Calculated properties

- Ga4N5Zn [I-4]: r2SCAN, from the Fermi surface mean plasma energy ħω_p 3.00 eV
- Be3CoS4 [P-43m]: DFT-r2SCAN net magnetic moment μ 0.00 Bohr magnetons per atom
- copper bismuth oxide (Bi2CuO4) [P4/ncc]: Boltzmann equation in r2SCAN+U proportion of κ_lat due to intermode phonon tunnelling at 300 K (Boltzmann transport, r²SCAN+U) 7.00 %, mean relative phonon linewidth at 300 K (BTE, r2SCAN+U) 2.50 %
- Zn3In8Sn3N14 [P21]: r2SCAN+rVV10 decomposition energy (negative if stable) 7 meV atom⁻¹
- YCu2Si2 [I4/mmm]: DFT-r2SCAN theoretical bandgap 0.00 eV
- B2Cs2HfO9W [C2221]: DFT-r2SCAN ΔH_f -2.73 eV/atom
- Mg4NbRh5 [P4/m]: DFT-r2SCAN photon-energy span of the hyperbolic band 0.00 eV, metric chroma (C*) 0.0, lightness L* 78, red–green coordinate a* 0.00, b* 0.0, lowest of the three principal plasma energies 4.17 eV
- GeSi [Pnma]: r2SCAN+rVV10 net magnetic moment μ 0.00 Bohr magnetons per atom
- Cd6I3InSb4(001) surface [I-4m2]: r2SCAN+rVV10 (remark: may be polar) E_surf 0.62 J/m2
- Al2GeN4Zn [I-42m]: DFT-r2SCAN crystallographic density D_x 4.74 g/cc, decomposition energy (negative if stable) 9 meV atom⁻¹, atomization energy per atom 4.94 eV/atom
- CuGaSeTe [Cc], temperature: 300: Boltzmann equation in PET-MAD, on a structure that the potential relaxed and DFT didn't ratio of coherences' conductivity κ_C to total lattice thermal conductivity at 300 K (Boltzmann equation, machine-learned force field) 1.25 %, proportion of heat-carrying phonon scattering due to 4-phonon interactions at 300 K (Peierls-Boltzmann equation, machine-learning force field) 13.3 %, phonon mean free path at 50% cumulative lattice thermal conductivity at 300 K (BTE, machine-learning potential) 126.9 nm, lattice thermal conductivity along the a axis at 300 K from the Boltzmann transport equation with a machine learning interatomic potential 7.22 W/(m K), κ_lat along the b axis at 300 K from the phonon Boltzmann equation with a machine-learned potential 7.18 W/(m K), c-axis lattice thermal conductivity at 300 K from the Boltzmann transport equation with a machine-learned potential 7.70 W/(m K)
- Ga6N5O [P3m1]: DFT-r2SCAN bulk resistivity times mean free path, ρ_0λ 45.1 10⁻¹⁶ Ω m², ρ_0λ along the optimal transport axis 32.7 10⁻¹⁶ Ω m², (ρλ)_max (worst axis) 188.9 10⁻¹⁶ Ω m², transport spin polarization (negative if minority spins dominate) 0.00 %
- 2H-MoTe2 [P63/mmc], temperature: 300: r2SCAN+rVV10 κ_L along the highest-κ direction at 300 K (r2SCAN, BTE) 25.92 W/(m K), κ_L (avg., isotopically pure, 300 K, r2SCAN-BTE) 19.31 W/(m K), four-phonon scattering rate of heat-carrying phonons normalized to their total rate at 300 K (Boltzmann equation, r2SCAN functional) 3.8 %, r2SCAN BTE mean free path Λ_50 at 50% thermal conductivity accumulation at 300 K 99.0 nm, κ_L along a at 300 K (BTE, r2SCAN) 25.92 W/(m K), κ_L along b at 300 K (r2SCAN, phonon BTE) 25.92 W/(m K) [experimental value: thermal conductivity = 19 W/(m K) (single crystal, in the basal plane, 300 K, beam-offset TDTR)]
- MgAl2Te4 [P-42m], wavelength: 430, thickness: 400, diameter: 20, bias: 0.8, gap: HSE06, bands: semilocal: HSE06, with r2SCAN's spin-orbit correction theoretical bandgap of the photodiode absorber 2.16 eV
- CdHgP4Sn2 [I-4], temperature: 300: r2SCAN+rVV10 c-axis phonon thermal conductivity κ_ph at T = 300 K (Boltzmann transport equation, r²SCAN meta-GGA) 4.47 W/(m K)
- AgPt2Ra2 [Immm]: anisotropic Eliashberg theory in r2SCAN anisotropic Migdal–Eliashberg critical temperature T_c calculated with r²SCAN 0.0 K
- RhIr2Sn3 [P63/mmc]: DFT-r2SCAN ΔH_f -0.33 eV/atom
- Al9Sb7Te3 [Cm]: r2SCAN+rVV10 volume per atom 31.3 Å³ per atom
- MgO8Sc5 [R-3m]: DFT-r2SCAN crystallographic density D_x 3.70 g/cc, decomposition energy (negative if stable) 111 meV atom⁻¹, atomization energy per atom 6.73 eV/atom, D(E_F) 0.34 per eV per atom
- AlAsBe2Se2 [Cmc21], temperature: 300: Boltzmann equation in r2SCAN directionally averaged lattice contribution to the thermal conductivity at 300 K (DFT, r2SCAN) 43.0 W/(m K), lowest principal lattice thermal conductivity at 300 K from the phonon Boltzmann equation with r2SCAN force constants 42.27 W/(m K), highest-to-lowest directional ratio of lattice thermal conductivity κ_l at 300 K obtained by solving the BTE with r2SCAN force constants 1.03, average phonon broadening relative to mode frequency at 300 K from the BTE with the r2SCAN functional 0.41 %, relative coherence contribution to the lattice thermal conductivity at 300 K (BTE, r2SCAN) 0.36 %
- DyMg2Rh3 [I4/mmm]: DFT-r2SCAN ρ(300 K) for 8 nm × 8 nm wire from r2SCAN 21.1 μΩ-cm
- BeI4Sr [Pnma]: DFT-HSE06 theoretical bandgap 4.28 eV
- LaNbNiO6Sr [P21/m]: a learned potential, harmonic, on a structure that the potential relaxed and DFT didn't lowest Γ-point optical phonon frequency from a machine-learned potential (negative if imaginary) 99 cm-1, MLIP highest zone-center phonon frequency without the non-analytical correction 816 cm-1, lowest phonon frequency at cell-doubling wavevectors from a machine-learning potential (negative if imaginary) 45 cm-1, most negative phonon frequency (MLIP, 0 if no imaginary modes) 0 cm-1, maximum phonon frequency (machine-learning potential) 819 cm-1, average phonon frequency from a machine-learning interatomic potential 322 cm-1
- Li2Mn(CO3)F2 [Pbam]: DFT-r2SCAN volume per atom 9.8 Å³ per atom
- CRe8W [Pmn21]: DFT-r2SCAN mean linear thermal expansion coefficient at 300 K within the full quasi-harmonic approximation (r2SCAN) 5.8 ppm/°C, absolute ratio of negative- to positive-Grüneisen mode contributions to thermal expansion at 300 K, calculated with r²SCAN 0.00 %
- In2Ir4Sn5Te6 [P1]: DFT-r2SCAN theoretical bandgap 0.26 eV
- LiTi6C5O2 [R-3m], spin-orbit: if heavy: DFT-r2SCAN electrical resistivity of a square nanowire 8 nm wide at 300 K (r2SCAN, with any SOC correction) 39.0 μΩ-cm
- CuNa5Sb2 [Pmma]: r2SCAN with independent particles and HSE06's gap, where absorption reaches 1 per μm threshold energy hν for an absorption coefficient of 1 per micron 1.04 eV
- AgIn2MoS2 [P-6m2]: r2SCAN+rVV10 shear elastic modulus 14 GPa, elastic modulus (E) 38 GPa
- Sn3Te5Zn2 [R3m], temperature: 300: r2SCAN+rVV10 c-axis phonon thermal conductivity κ_ph at T = 300 K (Boltzmann transport equation, r²SCAN meta-GGA) 0.90 W/(m K)
- rubidium niobate (RbNbO3) [Cmcm]: r2SCANh volume per atom 18.2 Å³ per atom [experimental value: RbNbO3 (P-1): volume = 17.24 Å³/atom (diffraction)]
- GeLu2O5 [C2/c]: DFT-r2SCAN volume per atom 13.5 Å³ per atom